Computed values

## SrIn2O4 [Pnma], +1.6% biaxial strain in the (001) plane
DFT-PBEsol results
volume: 13.4 Å³/atom
experiment: unstrained SrIn2O4 (Pnma): volume = 13.10 Å³/atom (diffraction)

## HfIn₃N₄ [Pm3̄m, No. 221]
DFT-PBEsol results
volume: 12.7 Å³/atom

## In₂AlNAs₂ [Cm, No. 8]
DFT-HSE06 results
volume: 21.4 Å³/atom

## Nb4Au [I4/m]
DFT-HSE06 results
volume: 17.8 Å³/atom

## AuAsTe₄ [C2/m, No. 12], at 1.5 GPa
DFT-PBEsol results
volume: 25.5 Å³/atom

## Zr2MoPt [Fm-3m]
TM results
volume: 18.1 Å³/atom

## InAl₂NAs₂ [P3m1, No. 156]
DFT-PBEsol results
volume: 19.8 Å³/atom

## GaAlNP [P4̄m2, No. 115]
DFT-r2SCAN results
volume: 15.1 Å³/atom